## monoclinic Gd2MoO6
Boltzmann equation in the hybrid HSE06 results
remark: without scattering by spins
ratio of largest to smallest principal lattice thermal conductivity at 300 K from the phonon Boltzmann equation at the HSE06 level: 1.34
HSE06 lattice thermal conductivity along the least conductive direction at 300 K: 1.99 W/mK
average lattice thermal conductivity at 300 K from the Boltzmann transport equation (HSE06): 2.24 W/mK

## chalcopyrite BeSiAs2 [I-42d], (101) surface
r2SCAN results
surface energy per unit area: 1.07 J m⁻²

## AgZn2GaSe4 [I-42m]
Boltzmann equation in r2SCAN results
off-diagonal fraction κOD/κL at 300 K (BTE, r2SCAN): 4.00 %
ratio of largest to smallest principal lattice thermal conductivity at 300 K from the phonon Boltzmann equation at the r²SCAN level: 1.03
minimum over directions of the lattice thermal conductivity κl at 300 K from r2SCAN Boltzmann transport: 3.05 W/mK
mean phonon Γ/ω at 300 K (r2SCAN BTE): 2.10 %
average κL (r2SCAN, 300 K): 3.11 W/mK

## barium hexatitanate [P-1], gap: HSE06, wavelength: 589, thickness: 500
r2SCAN with independent particles and HSE06's gap results
difference in optical absorption threshold between polarizations: 0.07 eV
absorption coefficient at 589 nm: 0.00 per μm
theoretical maximum solar cell efficiency for a film 500 nm thick: 0.0 %
ion-clamped dielectric constant within the independent-particle approximation (IPA): 5.11
Abbe's number: 21.8

## SrZrP2 [R-3m], temperature: 300, grain: 20, mass of: Zr, mass: 178.5
Boltzmann equation in r2SCAN, with Zr's mass set to 178.5 results
remark: without scattering by electrons; metallic, and in good metals electrons carry most of the heat; the lattice part leaves out scattering by electrons, so may be too high
r2SCAN Boltzmann-transport lattice thermal conductivity κ_lat at 300 K, averaged over x, y and z, with the mass of one element artificially changed: 6.45 W/mK
lattice thermal conductivity along the most conductive direction at 300 K (BTE, r2SCAN, atomic mass of one element changed): 7.05 W/mK
lowest directional κL at 300 K (r2SCAN, phonon BTE, mass of one element altered): 5.25 W/mK
r2SCAN-BTE phonon thermal conductivity anisotropy factor (highest/lowest direction) at 300 K after changing the atomic mass of one element: 1.34
direction-averaged κL at 300 K without isotope scattering (r2SCAN phonon BTE, modified atomic mass for one element): 6.76 W/mK
κL along a at 300 K (BTE, r2SCAN, one element's mass modified): 7.05 W/mK

## MgHg4Te5 [I-4]
r2SCAN results
D_calc: 6.92 g/cm3
decomposition energy (negative if stable): 10 meV atom⁻¹
cohesive energy: 1.85 eV/atom

## L12 FePd3
r2SCAN results
ΔEf: -0.15 eV/atom
experiment: formation enthalpy = -63.99 kJ/mol (high-temperature direct synthesis calorimetry)

## SrIrAs [P213]
r2SCAN+rVV10 results
modulus of elasticity in shear: 26 GPa
elastic modulus: 71 GPa

## ruthenium [Fm-3m]
r2SCAN results
ΔEf: 0.12 eV/atom

## Sr2Au3As [Imm2]
r2SCAN results
V/N: 25.1 Å3/atom

## MgCd7Te8 [F-43m]
r2SCAN+rVV10 results
modulus of elasticity in shear: 13 GPa
elastic modulus: 37 GPa

## LiSnN [P63mc], temperature: 300, grain: 20, mass of: Li, mass: 23.0
Boltzmann equation in r2SCAN+rVV10, with Li's mass set to 23 results
r2SCAN Boltzmann-transport lattice thermal conductivity κ_lat at 300 K, averaged over x, y and z, with the mass of one element artificially changed: 4.00 W/mK
lattice thermal conductivity along the most conductive direction at 300 K (BTE, r2SCAN, atomic mass of one element changed): 5.08 W/mK
lowest directional κL at 300 K (r2SCAN, phonon BTE, mass of one element altered): 1.85 W/mK
r2SCAN-BTE phonon thermal conductivity anisotropy factor (highest/lowest direction) at 300 K after changing the atomic mass of one element: 2.75
direction-averaged κL at 300 K without isotope scattering (r2SCAN phonon BTE, modified atomic mass for one element): 4.06 W/mK
mean relative phonon linewidth at 300 K (BTE, r2SCAN, one element's mass changed): 3.52 %